We ran r2SCAN on orthorhombic Sc4AsTe3 in Cmmm, no. 65 and found that its volume is 24.3 Å³ per atom.
We ran r2SCAN+U on BeCr2O4 in Pnma and found that its volume is 9.1 Å³ per atom.
We ran r2SCAN on monoclinic Ag2RuF6 in C2/m, no. 12 and found that its volume is 14.7 Å³ per atom.
When orthorhombic KNbO3 is calculated with r2SCAN, the volume is 13.0 Å³ per atom. As measured, it has a volume of 12.94 Å³/atom (diffraction).
We ran r2SCAN on PbBiO(AsO4) in C2/m and found that its volume is 15.1 Å³ per atom.
When Sr3Ga3N5 in P-1 is calculated with r2SCAN, the volume is 15.3 Å³ per atom.
When orthorhombic Sr2Al2O5 in Ima2, no. 46 is calculated with r2SCAN, the volume is 12.4 Å³ per atom.
When MgGaON in Pca21 is calculated with r2SCAN, the volume is 11.7 Å³ per atom.